Formula	Symmetry	System	Theory	Remark	Result	experiment
Ge$_{6}$SiC	P3m1	+0.75% (0001) biaxial strain	DFT (PBEsol)	-	volume 19.9 Å³ per atom	-
Mg$_{3}$Cd$_{3}$S$_{4}$Te$_{2}$	P3m1	with the lattice vectors of Mg$_{3}$Zn$_{3}$S$_{4}$Te$_{2}$	r2SCAN meta-GGA	without LO-TO splitting	highest zone-center phonon frequency 452 cm⁻¹	-
CdZn$_{5}$STe$_{3}$Se$_{2}$	Cm	-	r2SCAN meta-GGA	-	mean electron effective mass 0.13 electron masses	-
RbErTe$_{2}$	R$\bar{3}$m	with the lattice vectors of KErTe$_{2}$	DFT-LDA	-	net magnetic moment 0.71 μB per atom	-
Sr$_{3}$Lu$_{2}$Ag$_{2}$O$_{5}$Se$_{2}$	I4/mmm	-	DFT (PBEsol)	-	bulk modulus 86 GPa	-
RbScO$_{2}$	P6$_{3}$/mmc	uniaxially strained by +2% along [1$\bar{1}$00], zero transverse strain	r2SCAN meta-GGA	-	lowest optical phonon at the zone centre (negative if imaginary) 68.15 cm⁻¹; mean electronic relative permittivity 3.758; long-wavelength refractive index (mean over directions) 1.939	-
MgSc$_{2}$Te$_{4}$	R$\bar{3}$m	-	BEEF-vdW	-	volume 30.6 Å³ per atom	-
LiYPdGe	F-43m	-	DFT (PBEsol)	without LO-TO splitting	highest zone-center phonon frequency 345 cm⁻¹	-
VP$_{4}$	C2/c	-1.6% (100) biaxial strain	r2SCAN+rVV10	-	density of states within about 0.2 eV of the Fermi level 0.430 states/eV per atom	-
Pt10SnGe	P-1	-	DFT-LDA	doubtful: it includes the strain energy of another functional's geometry	formation energy -0.16 eV per atom	-
Ca2ZnWO6	I4/m	-	PET-MAD-S 1.6 (machine-learned potential)	without LO-TO splitting	highest zone-center phonon frequency 843 cm⁻¹	-
CaLaPdZn	Amm2	-	TPSS	-	computed band gap 0.00 eV	-
ScAgCuIn	F-43m	-	PET-MAD-S 1.6 (machine-learned potential)	without LO-TO splitting	highest zone-center phonon frequency 200 cm⁻¹	-
CoZrF6	R-3	at 3 GPa	SCAN+rVV10	-	computed band gap 2.20 eV	-
Ag$_{2}$HgPbS$_{2}$Se$_{2}$	Fmm2	-	optB88-vdW	-	density of states within about 0.2 eV of the Fermi level 0.204 states/eV per atom	-
TaO	Fm$\bar{3}$m	-	DFT-LDA	-	volume 10.6 Å³ per atom	volume = 10.81 Å³/atom (diffraction)
Ca$_{4}$AgAs	P2/m	-	optB88-vdW+U	-	density of states within about 0.2 eV of the Fermi level 0.591 states/eV per atom	-
Pb$_{2}$Sn$_{2}$Se$_{2}$STe	Cm	+2% (001) biaxial strain	revTPSS	-	computed band gap 0.29 eV	-
Al	Cmcm	-	r2SCAN meta-GGA	-	density of states within about 0.2 eV of the Fermi level 0.369 states/eV per atom; mean Fermi velocity 13.28 10⁵ m/s	-
CuCNTe	R3m	-	DFT (PBEsol)	-	volume 22.8 Å³ per atom	-
SnSi$_{3}$	Pmma	uniaxial strain ∥ [001]: -3%	optB86b-vdW	-	density of states within about 0.2 eV of the Fermi level 0.114 states/eV per atom	-
In2HfN3	P-3m1	-	WC	-	computed band gap 0.00 eV	-
As$_{4}$O$_{2}$SeS$_{3}$	P1	-	rVV10	doubtful: the cell and its end members may not have kept one structure	energy of mixing from As2OS2 and As2OSe2 in the P1 structure 4.627 meV/atom	-
Ba2Cu3Ag	Cm	-	optB88-vdW	-	computed band gap 0.00 eV	-
Y$_{2}$Sc$_{2}$Se$_{3}$S	Pm	-3% (001) biaxial strain	DFT (PBEsol)	-	volume 20.1 Å³ per atom	-
Hf$_{2}$Rh	I4/mcm	-	DFT (PBEsol)	-	lowest optical phonon at the zone centre (negative if imaginary) 72.22 cm⁻¹	-
TeO$_{3}$	R$\bar{3}$c	-3% (11$\bar{2}$0) biaxial strain	r2SCAN0+SOC	-	computed smallest direct gap 4.553 eV	-
α-quartz SiO$_{2}$	-	[1$\bar{1}$00], [0001] shear strain component = +4.5%	RS-DDH	-	computed band gap 10.02 eV	unstrained SiO2 (quartz, P3121): band gap = 9.0 eV (approximate)
CrAu$_{3}$	Pm$\bar{3}$m	-	rVV10	-	density of states within about 0.2 eV of the Fermi level 0.461 states/eV per atom; mean Fermi velocity 5.146 10⁵ m/s; spin polarisation near the Fermi level 5.72 %; largest spin moment on one atom 3.942 μB	-
Ca$_{2}$LaTaO$_{6}$	C2/m	-	HSE06+BSE	doubtful	binding energy of the lowest direct exciton 0.590 eV; refractive index at 589 nm with excitons 2.140	-
Sr$_{6}$ZrO$_{8}$	Fm$\bar{3}$m	-	r2SCAN meta-GGA	-	mean electron effective mass 0.53 electron masses	-
Ta$_{2}$V$_{3}$	Fmmm	-	AM05	doubtful: it includes the strain energy of another functional's geometry	formation energy 0.06 eV per atom	-